[GGA-PBE] monoclinic TaNbW2S5O3 in Cm: volume per atom = 16.3 Å3/atom
[Stillinger-Weber (force field)] orthorhombic Zn3SeTe2 in C222: volume per atom = 26.5 Å3/atom
[SevenNet-l3i5+D3(BJ) (machine-learned potential)] monoclinic H8AsPF2 in Cm: volume per atom = 20.5 Å3/atom
[r²SCAN] rhombohedral MgAg in R-3m: volume per atom = 17.9 Å3/atom [measured: MgAg (Pm-3m): volume = 17.64 Å³/atom (diffraction)]